Computed values

DFT-PBE run on brownmillerite Sr₂In₂O₅ in Ima2, #46 finished: V/N = 16.1 A^3/atom; vs experiment: volume = 15.46 Å³/atom (diffraction)
MEAM (force field) run on CoPd in R3̄m, #166 finished: V/N = 13.2 A^3/atom
DFT (LDA) run on tin(IV) oxide in Fd3̄m, #227 finished: V/N = 28.3 A^3/atom; vs experiment: SnO2 (P42/mnm): volume = 11.97 Å³/atom (diffraction)
PBE+U run on FeZnC2O6 in P-1 finished: V/N = 10.0 A^3/atom